Experiment gives GaAl3O6 (alloy, R-3c) a band gap of 7.88 eV (film, XPS energy-loss onset). Calculations on GaAl₃O₆ in R3̄, no. 148 (uniaxially strained by +3% along [0001], zero transverse strain) with PBE0@PBE yield a calculated E_gap of 6.82 eV.
With DFT-PBE, we obtain for an atomically thin sheet of TaSe₂ (-1.2% in-plane biaxial strain) a mean nearest-neighbour (NN) spacing of 2.604 angstrom, a thickness between the outermost atoms of 3.381 angstrom, a minimum distance from Se to its nearest neighbors of 2.604 angstrom and a maximum distance from Se to its first-shell neighbors of 2.604 angstrom.